* trigonal Br1 H1 I1 Lu1 (P-3m1), P-3m1-ordered, unlike-pair fraction 25%: DFT (LDA) (remark: doubtful: it includes the strain energy of another functional's geometry) heat of formation -1.60 eV atom⁻¹
* cubic perovskite potassium niobate, pressure: 12 GPa: DFT (r2SCAN) calculated minimum direct band gap 2.738 eV
* Tl4MnSnF12 (R-3m), -1% biaxial strain in the (0001) plane: DFT (PBEsol) V/N 17.0 Å³ per atom
* Fr2PtF6 (Fm-3m): PET-MAD-S 1.6 (machine-learned potential) V/N 20.7 Å³ per atom
* MoTe2, sheet: DFT (r2SCAN) density of electronic states g(E) within roughly 0.2 eV on either side of the Fermi level 0.154 states/eV per atom
* monoclinic O6 Ru1 Sr3 (C2/m), -0.5% axial strain in the [100] direction: DFT (PBEsol) net magnetization 0.20 μ_B/atom
* orthorhombic Ge1 Hg1 Se4 Sr1 (Ama2): hybrid DFT (HSE06) calculated energy band gap 2.10 eV; vs measured: band gap = 2.42 eV (powder)
* monoclinic O7 Sb2 Zn2 (C2/m), -1.2% axial strain in the [001] direction: AK13 me* 0.38 mₑ
* rhombohedral La2 Ni3 Pt1 (R-3m): WC density of electronic states g(E) within roughly 0.2 eV on either side of the Fermi level 0.577 states/eV per atom
* ZrTi3Se12 (Cm), -0.5% uniaxial strain along [100]: r²SCAN+D3(BJ) strain energy 0.218 meV per atom, longitudinal stress in uniaxial tension (+) or compression (−) -0.496 GPa
* Pb5SnS3Te3 (P3m1), +1.2% uniaxial strain along [0001]: DFT (r2SCAN) me* 0.16 mₑ
* WN (P63mc): SCAN calculated energy band gap 0.00 eV
* Pb3Te4 (R-3m): r²SCAN+rVV10 V/N 34.1 Å³ per atom
* orthorhombic Bi1 La2 Te2 Y1 (Imm2), -1.2% axial strain in the [001] direction: TM density of electronic states g(E) within roughly 0.2 eV on either side of the Fermi level 0.550 states/eV per atom
* hexagonal yttrium monosulfide (P63/mmc), optimized from the NiAs prototype: DFT (PBEsol) V/N 20.8 Å³ per atom; vs measured: YS (Fm-3m): volume = 20.65 Å³/atom (diffraction)
* monoclinic Hf2 Se4 Te2 Zr1 (Cm): r²SCAN+D3(BJ) ρ 6.893 g/cc, mean nearest-neighbour (NN) spacing 2.707 angstrom, unit cell dimension a 19.90 angstrom, lattice constant b 3.831 angstrom, lattice parameter c 6.441 angstrom, conventional unit cell angle β 90.24 degrees
* monoclinic C2 N4 O4 S3 (C2/c): rVV10 directionally averaged hole effective mass (harmonic mean) 3.838 mₑ
* tetragonal Ba1 Fe2 Se4 (I4/m): DFT (PBEsol) (remark: not the ground state) V/N 22.3 Å³ per atom
* cubic Al2 Ho1 (Fd-3m): PBEsol+SOC (remark: not the ground state) density of electronic states g(E) within roughly 0.2 eV on either side of the Fermi level 1.598 states/eV per atom, highest spin moment of any atom 3.450 Bohr magnetons, magnitude of the largest atomic orbital magnetic moment 3.766 Bohr magnetons; vs measured: ordered moment = 8.6 μB (for Ho, polarized neutron diffraction)
* monoclinic Ir2 Ni1 Os1 Ta2 Zn2 (C2): BEEF-vdW density of electronic states g(E) within roughly 0.4 eV on either side of the Fermi level 0.435 states/eV per atom
* hexagonal Ca1 In1 Sn1 (P63/mmc): PBEsol+D3(BJ)+SOC calculated energy band gap 0.00 eV
* monoclinic Ga8 La1 Sr1 (C2/m): MACE-MPA-0 (machine-learned potential) heat of formation -0.47 eV atom⁻¹
* rhombohedral As1 Ba2 Br1 (R-3m): DFT (LDA) (remark: doubtful) directionally averaged hole effective mass (harmonic mean) 1.252 mₑ
* orthorhombic tin dioxide (Pbca): DFT (PBEsol) (remark: doubtful: two programs disagree under PBEsol) calculated minimum direct band gap 1.167 eV; vs measured: SnO2 (P42/mnm): band gap = 3.6 eV (n-type)